Within r²SCAN+rVV10, CuSn2Sb3 [Cc] is found to have an elongation of the equilibrium shape of 1.04, a flatness of the equilibrium shape of 1.02, a share of the equilibrium shape on its main form of face of 17 %, a mean surface energy of the equilibrium shape of 0.637 J/m², a formation energy of a 5 nm particle of 0.185 eV per atom and a sphericity of the equilibrium shape of 0.95. the Mg$_{8}$In$_{7}$WF$_{40}$ (010) surface [C2] was studied in r2SCAN meta-GGA, where its surface energy equals 0.47 J/m². η-Ta$_{2}$N$_{3}$ [Pnma] (element: N) was studied in r²SCAN, with a core hole, where its mean N 1s binding energy with a core hole equals 396.46 eV and its range of the N 1s binding energies over the sites equals 0.49 eV. Within band alignment in G0W0 (on r²SCAN's bands), the Bi$_{3}$O$_{2}$Se$_{3}$ (001) surface [I4/mmm] is found to have an ionisation energy by G0W0 of 5.75 eV, an electron affinity by G0W0 of 4.72 eV, a margin for making hydrogen at pH 7 by G0W0 of -0.69 eV, a margin for making oxygen at pH 7 by G0W0 of 0.49 eV and a limiting margin for splitting neutral water by G0W0 at the most stable face of -0.69 eV. Within r²SCAN+rVV10, KNaAg$_{2}$GeS$_{4}$ [F222] (elements: Ag and K) is found to have an energy of the cheapest swap of Ag and K of 0.70 eV. In$_{2}$SbP [P-4m2] (start: HSE06) was studied in G0W0@HSE06 with spin-orbit coupling, where its margin of the class by G0W0 equals 0.48 eV and its inversion energy by G0W0 (negative if inverted) equals 0.48 eV. ScInS$_{3}$ [I4$_{1}$/amd] (no spin) was studied in r²SCAN+rVV10, where its volume equals 23.1 Å³ per atom. PbS3 [P21/m] was studied in r²SCAN+rVV10, where its volume equals 26.6 Å³ per atom. Within evGW0, zinc blende AlP is found to have a calculated band gap of 2.74 eV. As measured, it has a band gap of 2.45 eV (zincblende, 298 K, indirect). A Ni-for-Cu substitution in LaCuOS [P4/nmm] was studied in r²SCAN, against HSE06's band edges, where its defect's donor level, below the conduction-band bottom equals 2.06 eV, its defect's deepest level, from the nearer band edge equals 1.43 eV and its dopant acceptor level above the valence-band top equals 1.46 eV. CsSnSbTe$_{3}$ [P3m1] was studied in r²SCAN+rVV10, where its volume equals 36.6 Å³ per atom. Interstitial H in wurtzite GaN [P6$_{3}$mc] was studied in the study of a defect (r²SCAN, against HSE06's band edges), where its defect's formation energy in mid-gap, under the growth that favours it equals 1.91 eV. Within r²SCAN+D4, GeTe [Pnma] is found to have a volume of 28.7 Å³ per atom. Measurements on GeTe (Fm-3m) find a volume of 26.81 Å³/atom (diffraction). Within r2SCAN meta-GGA, YCuSn$_{2}$ [Cmcm] is found to have a formation energy of -0.40 eV per atom. Within a search for surface states (r²SCAN+rVV10), PrInS$_{2}$ [R-3m] (remark: 4f levels left out) is found to have a calculated reach of empty surface states into the gap of 0.00 eV, a calculated reach of filled surface states into the gap of 0.00 eV and a calculated part of the gap that surface states fill of 0.00 eV. Within r2SCAN meta-GGA, Mg$_{16}$Cr$_{7}$PN$_{24}$ [Pm] (remark: the magnetic order is undecided) is found to have a largest atomic moment of 0.90 μB and a magnetisation of 0.15 T. Within HSE06+D3, Ag2HgSnTe4 [I-42m] is found to have a volume of 32.1 Å³ per atom. Re$_{4}$As$_{5}$S$_{4}$ [F-43m] was studied in r²SCAN+rVV10, where its magnetic moment equals 0.00 μB per atom. Lu$_{6}$Se$_{2}$S$_{3}$ [C2/m] was studied in r2SCAN meta-GGA, where its volume equals 21.8 Å³ per atom. Within r2SCAN meta-GGA, MgSi$_{23}$ [Pm-3n] is found to have a bulk modulus of 81 GPa. ZrCu [Cm] was studied in r2SCAN meta-GGA, where its volume equals 17.4 Å³ per atom. Within GGA-PBEsol, AlB2-type ZrB2 [P6/mmm] is found to have a formation energy of -1.08 eV per atom. In experiments on it, the formation enthalpy is -78 kcal/mol (single crystal, 298.15 K). Cd$_{3}$(BO$_{3}$)$_{2}$ [P-1] was studied in r2SCAN meta-GGA, where its magnetic moment equals 0.00 μB per atom. Within the study of a magnetic slab (r²SCAN), Co$_{2}$VAl [Fm-3m] is found to have a rise of the most magnetic element's moment at the face of -0.04 μB. Sr$_{2}$CeO$_{4}$ [Pbam] was studied in HSE06 hybrid DFT, where its magnetic moment equals 0.00 μB per atom. Within HSE06 hybrid DFT, La36Mo5O66(SO6) [P-1] is found to have a calculated band gap with spin-orbit coupling of 3.26 eV. Ca$_{6}$Hg$_{5}$Tl [Immm] was studied in r²SCAN+rVV10, where its density equals 7.62 g/cm³, its energy above competing phases equals 0 meV/atom, its cohesive energy equals 2.22 eV/atom and its states at Fermi level equals 0.51 per eV per atom. Tm$_{3}$PtAg$_{2}$ [P-3m1] was studied in r²SCAN+rVV10, where its formation energy equals -0.73 eV per atom. Within r2SCAN meta-GGA, interstitial Al in modified spinel Mg$_{2}$SiO$_{4}$ (remark: with one Si atom pushed out of its site, may include the filling of a band, with the framework broken) is found to have a binding energy of one added Al atom of -6.19 eV. Within r2SCAN meta-GGA, La$_{3}$HgN [Pm-3m] is found to have a bulk modulus of 70 GPa. Te [I4/mmm] was studied in r²SCAN+D4, where its density equals 6.03 g/cm³ and its states at Fermi level equals 0.678 per eV per atom. As measured, Te (rhombic) has a density of 6.24 g/cm³ (293 K). Y$_{2}$Zr$_{3}$Si$_{4}$ [P2$_{1}$/c] was studied in r²SCAN+rVV10, where its shear modulus equals 77 GPa and its Young's modulus equals 190 GPa.